DFT results

r2SCAN gives C11b FeAl$_{2}$ a density ρ of 4.894 g cm⁻³, an average nearest-neighbor distance ⟨d$_{NN}$⟩ of 2.464 Å, a lattice parameter along the a axis of 2.966 Å, a lattice constant c of 8.472 Å and an average distance from the Fe site to its 14 nearest neighbors of 2.676 Å. In experiments on it, a = 3.031, c = 8.496 Å (powder XRD).

r2SCAN+D3(BJ) predicts that HfTa2Pt2S10 (C2/m) (-1.5% biaxial strain in the (100) plane) (remark: without LO-TO splitting) has a highest optical phonon frequency at Γ of 380 cm⁻¹.

r2SCAN gives Ti$_{3}$RhPt$_{2}$ (P4/mmm) (remark: doubtful) a bare c-axis plasma frequency ω$_{p}$,c of 5.905 eV.

LDA predicts that InGa$_{2}$BP$_{4}$ (R3m) has an average volume per atom of 18.8 A^3/atom.

PBEsol predicts that Al$_{8}$As$_{7}$Sb (P$\bar{4}$m2) has a compression modulus of 69 GPa.

HSE06 predicts that Si4SnGe3 (P1) has a density ρ of 4.112 g cm⁻³, an average nearest-neighbor distance ⟨d$_{NN}$⟩ of 2.403 Å, a lattice parameter along the a axis of 5.665 Å, a cell length b of 5.665 Å, a lattice constant c of 6.916 Å and an average distance from Ge to its 4 nearest neighbors of 2.469 Å.

optB88-vdW predicts that Si$_{7}$C (P$\bar{4}$m2) (biaxial ε$_{∥}$ = +1%, (001) plane) has a DOS within ~0.2 eV of E$_{F}$ of 0.027 states/eV per atom, a ΔE vs. the undeformed cell of 2.048 meV/atom and an average in-plane stress (σ$_{xx}$ + σ$_{yy}$)/2 (tensile > 0) of 1.771 GPa.

r2SCAN gives beta-Ga$_{2}$O$_{3}$ (biaxial ε$_{∥}$ = +3%, (010) plane) a maximum first-shell O–neighbour separation r$_{max}$ of 2.085 Å and a strain perpendicular to the (010) plane of -1.571 %.

HSE06 predicts that CaCoSn (P4/nmm) has an average volume per atom of 24.1 A^3/atom.

r2SCAN+D3(BJ) gives Na$_{5}$F$_{4}$Br (I4/m) (remark: doubtful) a reciprocal of the direction-averaged inverse hole effective mass of 5.175 m_e.

PBEsol gives Sc$_{2}$AlF$_{9}$ (P$\bar{3}$m1) (biaxial ε$_{∥}$ = -1.6%, (0001) plane) a ΔE vs. the undeformed cell of 2.703 meV/atom and an average in-plane stress (σ$_{xx}$ + σ$_{yy}$)/2 (tensile > 0) of -1.859 GPa.

r2SCAN predicts that SrMg$_{3}$Cu$_{2}$ (P6/mmm) has a c-axis resistivity scaling figure of merit (ρ$_{0λ}$) of 8.327 10⁻¹⁶ Ω m².